First-principles data

Task: estimate the r2SCAN result for rhombohedral Mo₃C₂P (R32).
Answer: formation energy -0.17 eV/atom

Task: estimate the r2SCAN result for Si2Se3O (C2).
Answer: mean electron effective mass 0.58 m_e

Q: What does HSE06 give for HfPdCuSn2 (I-4m2) (remark: doubtful: the cell is unstable against strain in DFT)?
A: The elastic constant C11 is 111.4 GPa, the elastic constant C12 is 127.0 GPa, the elastic constant C13 is 100.0 GPa, the elastic constant C33 is 163.2 GPa and the elastic constant C44 is 36.11 GPa.

Q: What does MACE-MPA-0 (machine-learned potential) give for orthorhombic Mg₂ZnCo₂O₅ (Imm2)?
A: The shear modulus (Hill average) is 45.51 GPa, the Young's modulus (Hill average) is 121.5 GPa, the Poisson's ratio (Hill average) is 0.335, the longitudinal speed of sound in a polycrystal is 6.607 km/s, the transverse speed of sound in a polycrystal is 3.295 km/s and the elastic Debye temperature is 476.1 K.

Q: What does PBEsol give for Ca2Zn3SSe4 (R3m)?
A: The mean electron effective mass is 0.16 m_e.

Q: What does PBEsol give for WN (Pm-3m) (-1% biaxial strain in the (001) plane)?
A: The volume is 11.2 Å³/atom.
As measured, unstrained WN (P-6m2) has a volume of 10.23 Å³/atom (diffraction).

Task: estimate the r2SCAN+rVV10 result for 2H-tin(IV) sulfide (+3.6% shear strain between [0001] and [11-20]).
Answer: energy relative to the unstrained cell 0.911 meV/atom and shear stress 0.344 GPa

Q: What does LAK give for tetragonal Rb₅NaSOTe (P4mm)?
A: The formation energy is -1.15 eV/atom.

Q: What does PBEsol give for tetragonal Ni₂CuGa (I4̄m2) (on the lattice of Ni2CuAl)?
A: The resistivity times mean free path, ρλ (mean over directions) is 8.463 10⁻¹⁶ Ω m², the resistivity times mean free path, ρλ (in the basal plane) is 10.69 10⁻¹⁶ Ω m² and the resistivity times mean free path, ρλ (along c) is 5.972 10⁻¹⁶ Ω m².

Q: What does PBEsol give for In2AlGaAs2Sb2 (Pm) (-3% biaxial strain in the (001) plane)?
A: The energy relative to the unstrained cell is 16.14 meV/atom and the mean in-plane stress, positive in tension is -3.118 GPa.

Task: estimate the MN15-L result for ThCr2Si2-type LaCo₂P₂ (I4/mmm) (at 6 GPa).
Answer: density of states within about 0.2 eV of the Fermi level 0.445 states/eV per atom, spin polarisation near the Fermi level 6.86 % and largest spin moment on one atom 1.012 μB
Experiment gives LaCo2P2 (tetragonal ThCr2Si2-type, I4/mmm) at ambient pressure an ordered moment of 0.44 μB (for Co, neutron powder diffraction).

Q: What does HSE06 give for hexagonal diamond silicon (+1.5% shear strain between [1-100] and [0001])?
A: The calculated band gap is 0.94 eV.
Experiment gives unstrained Si (4H, P63/mmc) an optical gap of 1.2 eV (single crystal).

Task: estimate the RPA@r2SCAN result for HfCu (P4/nmm).
Answer: formation energy -0.15 eV/atom

Q: What does MACE-MPA-0 (machine-learned potential) give for monoclinic Hg₄Se₃Te (Cm) (remark: without LO-TO splitting)?
A: The highest zone-center phonon frequency is 146 cm-1.

Task: estimate the PBEsol result for cubic ScWF₆ (Fm3̄m).
Answer: bulk modulus 104 GPa

Q: What does HSE06 give for tetragonal CuIn₄AlS₈ (P4̄2m) (on the lattice of CuIn4AlSe8)?
A: The calculated band gap is 1.40 eV.